Calculated properties

With CHGNet 0.3.0+D3(BJ) (machine-learned potential), we obtain for NiBr2 (space group No. 166) (+2.4% equibiaxial strain in (0001), other strain components zero) (remark: without LO-TO splitting) a highest-frequency Γ mode without LO–TO splitting of 136 cm^-1.
With PET-OMat-S (machine-learned potential), we obtain for PbZnS2 (space group R3m) (remark: without LO-TO splitting) a highest-frequency Γ mode without LO–TO splitting of 292 cm^-1.
With r2SCAN meta-GGA, we obtain for B2 LiMg (space group Pm-3m) (remark: without LO-TO splitting) a highest-frequency Γ mode without LO–TO splitting of 334 cm^-1.
With DFT (PBE), we obtain for HfSe2 (space group No. 14) (+2% equibiaxial strain in (100), other strain components zero) (remark: without LO-TO splitting) a highest-frequency Γ mode without LO–TO splitting of 226 cm^-1.
With PET-OMat-S+D3(BJ) (machine-learned potential), we obtain for Bi2O2Se (space group I4/mmm) (remark: without LO-TO splitting) a highest-frequency Γ mode without LO–TO splitting of 436 cm^-1.
With DFT (PBE), we obtain for VTaC2 (space group No. 187) (remark: without LO-TO splitting) a highest-frequency Γ mode without LO–TO splitting of 769 cm^-1.
With vdW-DF-C09, we obtain for AgBiCl4 (space group No. 12) (remark: without LO-TO splitting) a highest-frequency Γ mode without LO–TO splitting of 240 cm^-1.
Calculations on BaPbHfZrO6 (space group No. 47) with MACE-MPA-0 (machine-learned potential) (remark: without LO-TO splitting) yield a highest-frequency Γ mode without LO–TO splitting of 747 cm^-1.
Calculations on BaSrTi2O6 (space group No. 8) ((001) plane strained biaxially by -1%) with rigid-ion Morse (force field) (remark: doubtful; without LO-TO splitting) yield a highest-frequency Γ mode without LO–TO splitting of 700 cm^-1.
With SevenNet-l3i5 (machine-learned potential), we obtain for In2GaN2Sb (space group No. 156) (remark: without LO-TO splitting) a highest-frequency Γ mode without LO–TO splitting of 471 cm^-1.
In experiments on unstrained ZnO (P63mc), the highest zone-centre phonon is 551.7 cm⁻¹ (single crystal, 10 K, inelastic neutron scattering). Calculations on ZnO (+3.6% shear, axes [0001] and [11-20]) with DFT (PBE) (remark: without LO-TO splitting) yield a highest-frequency Γ mode without LO–TO splitting of 510 cm^-1.
With DFT (PBE), we obtain for hcp Ag (remark: without LO-TO splitting) a highest-frequency Γ mode without LO–TO splitting of 153 cm^-1.
With PET-OMAD-S+D3(BJ) (machine-learned potential), we obtain for InScO3 (space group P63/mmc) (at 3 GPa) (remark: without LO-TO splitting) a highest-frequency Γ mode without LO–TO splitting of 670 cm^-1.
With MACE-MPA-0 (machine-learned potential), we obtain for BaCd (space group No. 221) (remark: without LO-TO splitting) a highest-frequency Γ mode without LO–TO splitting of 78 cm^-1.
Calculations on W3SnC (space group No. 221) with SevenNet-l3i5 (machine-learned potential) (remark: without LO-TO splitting) yield a highest-frequency Γ mode without LO–TO splitting of 439 cm^-1.
With DFT-LDA, we obtain for Rb2Te (space group No. 194) (external pressure of 1.5 GPa) (remark: without LO-TO splitting) a highest-frequency Γ mode without LO–TO splitting of 127 cm^-1.
Calculations on Li2ClF (space group No. 123) (under uniaxial strain of +1.5% in the [100] direction) with PBE+D3(BJ) (remark: doubtful; without LO-TO splitting) yield a highest-frequency Γ mode without LO–TO splitting of 535 cm^-1.
Experiment gives CuGaS2 (chalcopyrite, I-42d) a highest zone-centre phonon of 372 cm⁻¹ (Raman spectroscopy). Calculations on CuGaS2 (space group No. 156) with SevenNet-l3i5 (machine-learned potential) (remark: without LO-TO splitting) yield a highest-frequency Γ mode without LO–TO splitting of 366 cm^-1.
When C (Fd-3m) is measured, the highest zone-centre phonon is 1332.3 cm⁻¹ (diamond, triply degenerate, only first-order mode, Raman). With AM05, we obtain for C (space group No. 227) (remark: without LO-TO splitting) a highest-frequency Γ mode without LO–TO splitting of 1312 cm^-1.
With PET-OMat-S (machine-learned potential), we obtain for SrPbP (space group No. 187) (remark: without LO-TO splitting) a highest-frequency Γ mode without LO–TO splitting of 171 cm^-1.
Calculations on La2CoGeO6 (space group No. 123) with MACE-MPA-0 (machine-learned potential) (remark: without LO-TO splitting) yield a highest-frequency Γ mode without LO–TO splitting of 655 cm^-1.
With DFT (PBEsol), we obtain for MgCdTe2 (space group P-4m2) (+2.4% uniaxial strain along [001], other dimensions held) (remark: without LO-TO splitting) a highest-frequency Γ mode without LO–TO splitting of 250 cm^-1.
Calculations on Cd2SeTe (space group No. 156) ((0001) plane strained biaxially by +1.5%) with PET-MAD-S 1.6 (machine-learned potential) (remark: without LO-TO splitting) yield a highest-frequency Γ mode without LO–TO splitting of 166 cm^-1.
With PET-OMat-S (machine-learned potential), we obtain for HfTa2W2Cr (space group No. 12) (remark: without LO-TO splitting) a highest-frequency Γ mode without LO–TO splitting of 336 cm^-1.
Calculations on YAlN2 (space group No. 187) with DFT (PBE) (remark: without LO-TO splitting) yield a highest-frequency Γ mode without LO–TO splitting of 633 cm^-1.
With PET-OMat-S (machine-learned potential), we obtain for Al3Nb3As8 (space group No. 174) (remark: without LO-TO splitting) a highest-frequency Γ mode without LO–TO splitting of 346 cm^-1.
Calculations on AgZn2InSe4 (space group No. 8) with MACE-MPA-0 (machine-learned potential) (remark: without LO-TO splitting) yield a highest-frequency Γ mode without LO–TO splitting of 216 cm^-1.
With MACE-MPA-0 (machine-learned potential), we obtain for Bi2InGaO6 (space group No. 187) (remark: without LO-TO splitting) a highest-frequency Γ mode without LO–TO splitting of 594 cm^-1.
Calculations on LiCuZr4S8 (space group F-43m) with SevenNet-l3i5 (machine-learned potential) (remark: without LO-TO splitting) yield a highest-frequency Γ mode without LO–TO splitting of 399 cm^-1.
With DFT (PBEsol), we obtain for CoNiIn2 (space group No. 123) ((001) plane strained biaxially by -1.6%) (remark: without LO-TO splitting) a highest-frequency Γ mode without LO–TO splitting of 202 cm^-1.
With MACE-MPA-0 (machine-learned potential), we obtain for La2FeTiO6 (space group No. 225) (remark: without LO-TO splitting) a highest-frequency Γ mode without LO–TO splitting of 664 cm^-1.
Calculations on WMoS2Se2 (space group Pm) (+4.5% uniaxial strain along [100]) with PBE+D3(BJ) (remark: without LO-TO splitting) yield a highest-frequency Γ mode without LO–TO splitting of 419 cm^-1.